DFT results

- theta-alumina, Pb substituting for Al (6-fold site), 1 in 12: revTPSS cell spin magnetic moment 0.993 μB, largest single-site spin moment (m_max) 0.298 μB
- Zr₄NiAg(101) surface (P4/mcc, #124), 8.2 Å film: DFT-PBEsol workfunction 3.6 eV
- gamma-yttrium disilicate (P2₁/c, #14), Ga substituting for Si, 1 in 8: SCAN0 calculated largest eigenvalue gap in the neighborhood of the Fermi level 4.145 eV, calculated E_LUMO − E_HOMO 3.373 eV, cell spin magnetic moment 1 μB, largest single-site spin moment (m_max) 0.743 μB
- hexagonal gallium(III) sulfide, Ge substituting for S (site 3 of 3), 1 in 18: mBEEF calculated largest eigenvalue gap in the neighborhood of the Fermi level 1.479 eV, calculated E_LUMO − E_HOMO 1.479 eV [experiment: undoped Ga2S3 (monoclinic, Cc): band gap = 3.05 eV (single crystal, 300 K, thermoreflectance)]
- Ni3Se4O10Cl2 (C2/m), neutral Ni vacancy (site 2 of 2), 38-atom cell: r2SCANh (remark: not the ground state) calculated largest eigenvalue gap in the neighborhood of the Fermi level 2.161 eV, calculated E_LUMO − E_HOMO 0.826 eV, cell spin magnetic moment 8 μB, largest single-site spin moment (m_max) 1.722 μB
- Ta₂Nb₅ (I4/mmm, #139): DFT-HSE06 density of states within about 0.2 eV of the Fermi energy 1.203 states/eV per atom
- MoAl₅ (P6₃22, #182), Nb substituting for Al (site 2 of 3), 1 in 40: DFT-r2SCAN density of states within about 0.4 eV of the Fermi energy 0.234 states/eV per atom
- Zr₄Zn₂In₅ (P2/m, #10), neutral Zr vacancy (13-fold site), 33-atom cell: DFT-r2SCAN density of states within about 0.4 eV of the Fermi energy 0.486 states/eV per atom
- CaY3Zr2N6 (C2/m), neutral N vacancy (next to 2 Ca, 3 Y and 1 Zr), 36-atom cell: DFT-HSE06 density of states within about 0.4 eV of the Fermi energy 0.161 states/eV per atom
- La2Ni2GeSi (P4mm), neutral Ni vacancy, 24-atom cell: HSE12 density of states within about 0.4 eV of the Fermi energy 0.517 states/eV per atom
- CaMnAsH (P4/nmm, #129), neutral Ca vacancy, 32-atom cell, from the pure elements: SOGGA (remark: doubtful: it includes the strain energy of another functional's geometry) defect formation enthalpy ΔH_f 3.7 eV
- La₂NiAl₄Ge₂ (I4/mmm, #139), Y substituting for La, 1 in 8: r2SCAN+rVV10 substitution energy E_sub -0.1 eV